Simulation summary

* AgPt (#164): PBEsol (remark: without LO-TO splitting) highest optical phonon frequency at Γ 186 1/cm
* ScAlP2 (#156): PBEsol (remark: without LO-TO splitting) highest optical phonon frequency at Γ 387 1/cm
* chalcopyrite silver aluminum ditelluride: PET-OMAD-S (machine-learned potential) (remark: without LO-TO splitting) highest optical phonon frequency at Γ 310 1/cm
* TiWMoAl (F-43m): AM05 (remark: without LO-TO splitting) highest optical phonon frequency at Γ 342 1/cm
* anatase (titanium(IV) oxide): PBEsol (remark: without LO-TO splitting) highest optical phonon frequency at Γ 622 1/cm; vs experiment: highest zone-centre phonon = 639 cm⁻¹ (anatase, powder, Raman)
* cubic rhenium(VI) oxide, under uniaxial strain of -2.25% in the [110] direction: r2SCAN (remark: without LO-TO splitting) highest optical phonon frequency at Γ 747 1/cm
* L12 AuAg3 (Pm-3m): PBEsol (remark: without LO-TO splitting) highest optical phonon frequency at Γ 172 1/cm
* double perovskite Cs2NaInF6: PET-OMAD-S (machine-learned potential) (remark: without LO-TO splitting) highest optical phonon frequency at Γ 469 1/cm